Calculated properties

Compound, Symmetry, System, Method, Remark, Result, measured
AuAg12Sn3, Amm2, "neutral Au-on-Ag antisite (site 1 of 7), 32-atom cell, from the pure elements", r2SCAN, -, formation energy -0.14 eV, -
MgCuAs (10-10), No. 186, 7.1 Å slab, HSE06, -, calculated band gap 0.56 eV, -
thallium tetracyanoborate, No. 15, "neutral point defect N(B), 40-atom supercell", HSE06, -, mean outward shift of the defect site's first shell of neighbours 0.088 Å; largest shift of a host atom 1.039 Å, -
Mg2PdAl (0001), No. 194, 12.9 Å slab, HSE06, doubtful: it includes the strain energy of another functional's geometry, surface energy 0.84 J/m², -
Sc4Pt2Ag (0001), No. 166, 22.2 Å slab, EV93, -, density of states within about 0.2 eV of the Fermi level 0.816 states/eV per atom, -
YNi4Ga2Al, No. 166, -, SevenNet-l3i5 (machine-learned potential), -, volume 14.4 Å³ per atom, -
CsEuS2, No. 166, -, PBEsol, -, lattice constant a 4.149 Å; lattice constant c 23.68 Å; density 4.925 g/cm³; mean distance to the nearest neighbour 2.966 Å; shortest distance between two atoms 2.802 Å, "a = 4.137, c = 24.026 Å"
La2BiSn3O6Br3, Cm, -, MACE-MPA-0 (machine-learned potential), -, shear modulus (Hill average) 25.62 GPa; Young's modulus (Hill average) 65.12 GPa; highest zone-centre vibration of the computed cell 481.8 cm⁻¹; energy of mixing from LaSnO2Br and BiSnO2Br in the Fmm2 structure 0.224 meV/atom; Poisson's ratio (Hill average) 0.271; longitudinal speed of sound in a polycrystal 3.592 km/s, -
Zn6SSe2Te3, No. 156, "neutral point defect V(Zn) (site 1 of 6), 36-site supercell, all Δμ = 0 relative to the elemental phases", MACE-MPA-0 (machine-learned potential), -, formation energy 1.83 eV, -
PtPdNi2, No. 166, -, PBEsol, -, volume 12.9 Å³ per atom, -
AgAl2Cu2, No. 83, -, LDA, -, formation energy -0.17 eV per atom, -
C40 TaSi2, P6422, "(11-20) surface, 5.6 Å film", r2SCAN+SOC, -, work function 4.17 eV, TaSi2 (P6222): work function 4.71 eV (298 K)
MnHgTe2, R-3m, "Ga substituting for Hg, 1 in 7", PBEsol, -, substitution energy 0.17 eV, -
ScZr4N5, -, "(110) thin film, film thickness ~10 Å, {210}-oriented with respect to the parent cubic axes, P in place of the outermost N", HSE06, -, work function 4.31 eV, -
RhMnSe4, No. 10, "2D sheet, number of layers: 1", rev-vdW-DF2, -, magnetic moment 0.49 μB per atom, -
HfMoSn2Se8, C2/m, -, r2SCAN+rVV10, -, density of states within about 0.4 eV of the Fermi level 0.374 states/eV per atom; spin polarisation near the Fermi level 41.13 %; largest spin moment on one atom 1.708 μB, -
Pd8Cu, No. 139, -, r2SCAN, -, calculated band gap 0.00 eV, -
Pt5PdGe2Si, No. 38, -, PET-OMAD-S (machine-learned potential), -, lowest optical phonon at the zone centre (negative if imaginary) 50.71 cm⁻¹, -
KTlCl4, No. 88, -, HLE17, -, calculated smallest direct gap 2.941 eV, -
NaPSe3, C2/m, "(010) surface, 7.7 Å film", PBEsol, -, electron affinity 3.35 eV, -
rhombohedral divanadium trioxide, -, -, PBEsol, doubtful, formation energy -2.37 eV per atom, "formation enthalpy -1218.8 kJ/mol (hexagonal, 298 K)"
Pt7ZnSi2, I4/mmm, "(100) surface, 7.9 Å film", optPBE-vdW, -, density of states within about 0.2 eV of the Fermi level 0.612 states/eV per atom, -
Pt2CuAl, No. 123, "point defect Si(Al), 12.5% Si-doped", r2SCAN, -, lattice constant a 3.962 Å; lattice constant c 3.496 Å; mean distance from the doped site to its 12 nearest neighbours 2.682 Å; change in volume per atom -0.197 %, -
spinel GeCu2O4, I41/amd, "Ir substituting for Cu, 1 in 8", r2SCAN, -, lattice constant a 5.550 Å; mean distance from the doped site to its 4 nearest neighbours 1.996 Å; change in volume per atom 7.183 %, -